Ru3ZrC (Pm-3m, #221), Na replacing Zr, 1 out of 8 by r2SCAN → lattice constant a 4.072 Å, mean distance from the doped site to its 12 nearest neighbours 2.939 Å, change in volume per atom -0.014 %
IrCa6Sr2 (Fm-3m, #225), Zr replacing Ca, 1 out of 24 by r2SCAN → lattice constant a 11.36 Å, mean distance from the doped site to its nearest neighbour 2.435 Å, change in volume per atom -2.085 %
Pt2S2SeTe (P21/m) by r²SCAN+D3(BJ) → lattice constant a 5.346 Å, lattice constant b 3.710 Å, lattice constant c 12.83 Å
AgCo3Ir2 (Pmm2, #25) by PBEsol → lattice constant a 2.652 Å, lattice constant b 3.641 Å, lattice constant c 7.943 Å, density 14.48 g/cm³, mean distance to the nearest neighbour 2.526 Å, mean distance from Ag to its 12 nearest neighbours 2.666 Å
PbMnTeO6 (P312, #149) by HSE06 (remark: not the ground state) → lattice constant a 5.083 Å, lattice constant c 5.479 Å; vs measured: a = 5.101 Å (powder X-ray diffraction)
TlSe-type In0.5Ga0.5Te, Au replacing In, dopant: Au, 12.5% by r2SCAN → lattice constant a 8.402 Å, lattice constant c 6.808 Å, mean distance from the doped site to its 10 nearest neighbours 3.399 Å, change in volume per atom -2.804 %
chalcopyrite copper thiogallate, Pb replacing Ga, 1 out of 8 by r2SCAN → lattice constant a 5.359 Å, lattice constant c 10.71 Å, mean distance from the doped site to its 4 nearest neighbours 2.653 Å, change in volume per atom 3.376 %
Ti4O5 (I4/m, #87) by r2SCAN → lattice constant a 6.595 Å, lattice constant c 4.144 Å; vs measured: a = 6.632, c = 4.156 Å (tetragonal, phase stable below 720 C, X-ray diffraction)
RhNbTaTi (F-43m, #216) by r2SCAN → lattice constant a 6.367 Å, density 10.93 g/cm³, mean distance to the nearest neighbour 2.757 Å, shortest distance between two atoms 2.757 Å
ReBa2LiN4 (P21/m, #11), Lu replacing Ba (4-fold site), 1 out of 8 by r2SCAN → lattice constant a 6.465 Å, lattice constant b 5.989 Å, lattice constant c 7.299 Å, mean distance from the doped site to its 4 nearest neighbours 2.381 Å, change in volume per atom -3.293 %
MoV2Nb8 (C2/m, #12) by r2SCAN → lattice constant a 15.21 Å, lattice constant b 4.566 Å, lattice constant c 5.369 Å, density 8.383 g/cm³, mean distance to the nearest neighbour 2.725 Å, β of the conventional cell 90.21 °
beta-magnesium molybdate, Pt replacing Mg (site 1 of 2), 1 out of 8 by HSE06 → lattice constant a 10.30 Å, lattice constant b 9.404 Å, lattice constant c 7.057 Å, mean distance from the doped site to its 6 nearest neighbours 2.204 Å, change in volume per atom 1.597 %
La6RuIr2Rh (R3) by r2SCAN → lattice constant a 7.234 Å, lattice constant c 19.51 Å
Al6Ge5 (R-3c), Au substituting for Ge (6-fold site), 1 in 20 by r2SCAN → lattice constant a 11.39 Å, lattice constant c 11.77 Å, mean distance from the doped site to its 6 nearest neighbours 2.560 Å, change in volume per atom -0.047 %
Zn2Ca2As3 (P-1, #2), Au replacing Zn (site 1 of 2), 1 out of 8 by r2SCAN → lattice constant a 4.155 Å, lattice constant b 8.079 Å, lattice constant c 9.687 Å, mean distance from the doped site to its 4 nearest neighbours 2.669 Å, change in volume per atom 0.501 %
Tl2W9Si16 (C2, #5), middle dopant pair by r2SCAN → lattice constant a 14.17 Å, lattice constant b 8.156 Å, lattice constant c 8.157 Å, shortest distance between the two Tl atoms 3.130 Å
MoNi2Si3 (R3m), Nb substituting for Mo, 1 in 4 by r2SCAN → lattice constant a 3.760 Å, lattice constant c 20.17 Å, mean distance from the doped site to its 10 nearest neighbours 2.648 Å, change in volume per atom 0.744 %
D022 TiAl3 (I4/mmm), Au substituting for Ti, 1 in 9 by r2SCAN → lattice constant a 3.854 Å, lattice constant c 8.454 Å, mean distance from the doped site to its 12 nearest neighbours 2.849 Å, change in volume per atom 0.299 %
Al3Ga4ZnCa2 (C222, #21), Sn replacing Ga (site 2 of 3), 1 out of 12 by r2SCAN → lattice constant a 6.100 Å, lattice constant b 6.066 Å, lattice constant c 10.90 Å, mean distance from the doped site to its 4 nearest neighbours 2.724 Å, change in volume per atom 2.235 %
Ir2BaBP (I4mm, #107), C replacing B, 1 out of 5 by r2SCAN → lattice constant a 3.924 Å, lattice constant c 12.12 Å, mean distance from the doped site to its 4 nearest neighbours 2.114 Å, change in volume per atom -0.344 %
AlCo2Si2 (P-3m1, #164), Ir replacing Al, 1 out of 6 by r2SCAN → lattice constant a 3.916 Å, lattice constant c 4.585 Å, mean distance from the doped site to its 6 nearest neighbours 2.475 Å, change in volume per atom 1.207 %
HfTiMoSi6 (P2), Sc substituting for Ti, 1 in 4 by r2SCAN → lattice constant a 4.770 Å, lattice constant b 6.594 Å, lattice constant c 4.786 Å, mean distance from the doped site to its 10 nearest neighbours 2.738 Å, change in volume per atom 1.179 %
Y2Sc3AlN6 (C2), Cd substituting for Sc (site 2 of 3), 1 in 9 by r2SCAN → lattice constant a 5.664 Å, lattice constant b 9.749 Å, lattice constant c 5.675 Å, mean distance from the doped site to its 6 nearest neighbours 2.463 Å, change in volume per atom 1.331 %
chalcopyrite copper aluminum selenide by HSE06 → lattice constant a 5.622 Å, lattice constant c 11.02 Å, density 4.736 g/cm³, mean distance to the nearest neighbour 2.407 Å, mean distance from Cu to its 4 nearest neighbours 2.442 Å; vs measured: a = 5.617, c = 10.92 Å (chalcopyrite, 298 K), density = 4.7 g/cm³ (chalcopyrite)